Q: What does PBEsol give for CoMnSe2 (I-42d)?
A: The volume is 20 Å³ per atom.

Task: estimate the r2SCAN result for fcc Ca (Fm-3m).
Answer: volume 43 Å³ per atom
In the lab, Ca (Fm-3m) shows a volume of 43.34 Å³/atom (diffraction).

Task: estimate the r2SCAN result for TlZn4As3 (Amm2).
Answer: volume 22 Å³ per atom

Task: estimate the PBE result for Co6LiGe4P2 (P6/mmm).
Answer: volume 13 Å³ per atom

Q: What does r2SCAN give for Na2Os2O9 (R-3)?
A: The volume is 15 Å³ per atom.

Q: What does r2SCAN+rVV10 give for AcBa3As3 (R3c)?
A: The volume is 34 Å³ per atom.

Q: What does r2SCAN+rVV10 give for NaCsO (R-3m)?
A: The volume is 22 Å³ per atom.

Q: What does r2SCAN give for 1T-MnSe2 (P-3m1)?
A: The volume is 22 Å³ per atom.
In experiments on MnSe2 (Pa-3), the volume is 22.02 Å³/atom (diffraction).

Task: estimate the HSEsol result for Cu2TlS2 (I4/mmm).
Answer: volume 18 Å³ per atom
In experiments on it, the volume is 19.09 Å³/atom (diffraction).

Q: What does r2SCAN give for MnReO4 (P-1)?
A: The volume is 11 Å³ per atom.

Q: What does PBE give for VLiK2S4 (Fddd)?
A: The volume is 27 Å³ per atom.

Task: estimate the r2SCAN+U result for MnRa2Cl6 (P-3m1).
Answer: volume 27 Å³ per atom

Task: estimate the r2SCAN+U result for NbFe3Ba4O12 (R-3m).
Answer: volume 14 Å³ per atom

Q: What does PBE give for BiOI (P4/nmm)?
A: The volume is 28 Å³ per atom.
In the lab, BiOI (P4/nmm) shows a volume of 24.34 Å³/atom (295 K, diffraction).

Q: What does PBE give for Cs4Ag2O (I4/mmm)?
A: The volume is 49 Å³ per atom.

Q: What does r2SCAN+rVV10 give for InAgCs2As2 (Pmma)?
A: The volume is 34 Å³ per atom.